Computed values

AlCu7 (I4/mmm, #139); DFT (LDA); D(E) averaged from about 0.2 eV below to about 0.2 eV above EF: 0.273 states/eV per atom
TiAsTe4 (P2/m, #10); rev-vdW-DF2 (remark: doubtful: the k-mesh, or the interpolation on it, may be too coarse); D(E) averaged from about 0.2 eV below to about 0.2 eV above EF: 0.490 states/eV per atom
SrMg5Sn2O (Cm); rMS-RPBEl; D(E) averaged from about 0.2 eV below to about 0.2 eV above EF: 0.304 states/eV per atom
CuAg7 (R-3m, #166); DFT (r2SCAN); D(E) averaged from about 0.2 eV below to about 0.2 eV above EF: 0.260 states/eV per atom
β-Mo2N; hybrid DFT (HSE06); D(E) averaged from about 0.2 eV below to about 0.2 eV above EF: 0.536 states/eV per atom
Pd2LaBaP2 (P-3m1, #164), -3.6% equibiaxial strain in (0001); DFT (LDA); D(E) averaged from about 0.2 eV below to about 0.2 eV above EF: 0.299 states/eV per atom
rock-salt CdTe (Fm-3m), +0.75% biaxial strain in the (110) plane; DFT (LDA); D(E) averaged from about 0.2 eV below to about 0.2 eV above EF: 0.513 states/eV per atom; ⟨vF⟩: 5.630 10⁵ m/s
Zn2SmGe2 (I4/mmm, #139), with the lattice vectors of SmAg2Ge2; DFT (PBEsol); D(E) averaged from about 0.2 eV below to about 0.2 eV above EF: 2.260 states/eV per atom; spin polarization P close to the Fermi level: 85.19 %; maximum spin magnetic moment on a single atom: 5.520 Bohr magnetons
Nb6AlIn (Pm-3); optB86b-vdW; D(E) averaged from about 0.2 eV below to about 0.2 eV above EF: 1.409 states/eV per atom
AgZn7Pt (Fmm2, #42); MS1; D(E) averaged from about 0.2 eV below to about 0.2 eV above EF: 0.241 states/eV per atom
Al2Ir3Ta (P4/mmm, #123); DFT (r2SCAN); D(E) averaged from about 0.2 eV below to about 0.2 eV above EF: 0.258 states/eV per atom; G_Hill: 144.1 GPa; Young's modulus (Voigt–Reuss–Hill average): 367.0 GPa; stiffness matrix element C11: 473.6 GPa; stiffness matrix element C12: 154.7 GPa; stiffness matrix element C13: 186.4 GPa
Cu6RuNi (P4/mmm, #123); DFT (PBEsol); D(E) averaged from about 0.2 eV below to about 0.2 eV above EF: 0.896 states/eV per atom
NiCuO2 (I4122, #98), (100)-plane biaxial strain: +3%, cell clamped out of plane; MS-B86bl; D(E) averaged from about 0.2 eV below to about 0.2 eV above EF: 0.651 states/eV per atom
Bi4Hf5 (I4/m, #87), (001)-plane biaxial strain: +1.6%, cell clamped out of plane; DFT (r2SCAN); D(E) averaged from about 0.2 eV below to about 0.2 eV above EF: 0.887 states/eV per atom; strain-induced change in total energy: 5.004 meV per atom; ⟨σ∥⟩ (tension positive): 1.911 GPa
Sn2CoSrGe (I4mm, #107); r²SCAN+rVV10; D(E) averaged from about 0.2 eV below to about 0.2 eV above EF: 0.448 states/eV per atom
PdCo (Pmma, #51), -1.5% equibiaxial strain in (001); MS2; D(E) averaged from about 0.2 eV below to about 0.2 eV above EF: 0.617 states/eV per atom; ⟨vF⟩: 4.178 10⁵ m/s; spin polarization P close to the Fermi level: -56.30 %; maximum spin magnetic moment on a single atom: 2.015 Bohr magnetons; vs expt.: unstrained PdCo (alloy, Fm-3m): ordered moment 2 μB (for Co, neutron diffuse scattering)
Zn4CuPd (C2/m, #12); r²SCAN+SOC; D(E) averaged from about 0.2 eV below to about 0.2 eV above EF: 0.263 states/eV per atom
RbSiTe2 (I4/mcm, #140); LAK; D(E) averaged from about 0.2 eV below to about 0.2 eV above EF: 0.289 states/eV per atom
Rh4CoAl5 (P4/mmm); DFT (PBEsol); D(E) averaged from about 0.2 eV below to about 0.2 eV above EF: 0.258 states/eV per atom; spin polarization P close to the Fermi level: 5.32 %; G_Hill: 114.5 GPa; Young's modulus (Voigt–Reuss–Hill average): 290.3 GPa; stiffness matrix element C11: 338.8 GPa; stiffness matrix element C12: 144.1 GPa
Ni3Mn3Fe (R3m, #160), under uniaxial strain of -1.6% in the [0001] direction; DFT (r2SCAN); D(E) averaged from about 0.2 eV below to about 0.2 eV above EF: 1.430 states/eV per atom; strain-induced change in total energy: 3.784 meV per atom; longitudinal stress in uniaxial tension (+) or compression (−): -7.598 GPa
Ta9Ir (C2/m), -1% uniaxial strain along [010]; DFT (r2SCAN); D(E) averaged from about 0.2 eV below to about 0.2 eV above EF: 0.861 states/eV per atom; strain-induced change in total energy: 1.025 meV per atom; longitudinal stress in uniaxial tension (+) or compression (−): -1.859 GPa
Bi2Ag6Cu (P-62m, #189); AM05 (remark: doubtful: the k-mesh, or the interpolation on it, may be too coarse); D(E) averaged from about 0.2 eV below to about 0.2 eV above EF: 0.275 states/eV per atom
HfTaSeTe3 (Pm), -2% biaxial strain in the (001) plane; rVV10; D(E) averaged from about 0.2 eV below to about 0.2 eV above EF: 0.486 states/eV per atom; strain-induced change in total energy: 7.321 meV per atom; ⟨σ∥⟩ (tension positive): -2.135 GPa
ZnP2 (R3m, #160), -0.5% equibiaxial strain in (11-20); DFT (PBEsol); D(E) averaged from about 0.2 eV below to about 0.2 eV above EF: 0.307 states/eV per atom; ⟨vF⟩: 9.849 10⁵ m/s; strain-induced change in total energy: 0.430 meV per atom; ⟨σ∥⟩ (tension positive): -0.820 GPa
PuNTe (P4/nmm, #129), +2% equibiaxial strain in (001); DFT (r2SCAN); D(E) averaged from about 0.2 eV below to about 0.2 eV above EF: 0.569 states/eV per atom; spin polarization P close to the Fermi level: 34.96 %; maximum spin magnetic moment on a single atom: 4.052 Bohr magnetons
CuAu2Pd5 (I4/mmm, #139), +2.25% strain along the [100] axis, no transverse cell relaxation; DFT (PBEsol); D(E) averaged from about 0.2 eV below to about 0.2 eV above EF: 1.073 states/eV per atom; strain-induced change in total energy: 5.477 meV per atom; longitudinal stress in uniaxial tension (+) or compression (−): 5.694 GPa
Nb5IrGa2 (I4/mmm); optB88-vdW; D(E) averaged from about 0.2 eV below to about 0.2 eV above EF: 1.000 states/eV per atom
WVB4 (Pmmm, #47), +2% strain along the [100] axis, no transverse cell relaxation; DFT (PBEsol); D(E) averaged from about 0.2 eV below to about 0.2 eV above EF: 0.450 states/eV per atom; strain-induced change in total energy: 6.336 meV per atom; longitudinal stress in uniaxial tension (+) or compression (−): 12.15 GPa
TiMnFePt (Pmmm), +2.4% uniaxial strain along [001]; DFT (r2SCAN) (remark: doubtful); D(E) averaged from about 0.2 eV below to about 0.2 eV above EF: 0.532 states/eV per atom; ⟨vF⟩: 3.033 10⁵ m/s; spin polarization P close to the Fermi level: -68.63 %; maximum spin magnetic moment on a single atom: 3.666 Bohr magnetons; strain-induced change in total energy: 2.438 meV per atom; longitudinal stress in uniaxial tension (+) or compression (−): 2.630 GPa
ReCl6 (P-31m), -2% biaxial strain in the (0001) plane; r²SCAN+rVV10; D(E) averaged from about 0.2 eV below to about 0.2 eV above EF: 0.467 states/eV per atom; spin polarization P close to the Fermi level: 99.50 %; maximum spin magnetic moment on a single atom: 0.936 Bohr magnetons; strain-induced change in total energy: 3.841 meV per atom; ⟨σ∥⟩ (tension positive): -1.147 GPa
SnSb3 (Pmm2, #25); hybrid DFT (HSE06); D(E) averaged from about 0.2 eV below to about 0.2 eV above EF: 0.398 states/eV per atom; relative total energy (R-3m phase taken as zero): 28.33 meV per atom
MoNbO5 (Amm2, #38), pressure: 2 GPa; DFT (LDA); D(E) averaged from about 0.2 eV below to about 0.2 eV above EF: 0.401 states/eV per atom; spin polarization P close to the Fermi level: 1.27 %; maximum spin magnetic moment on a single atom: 0.129 Bohr magnetons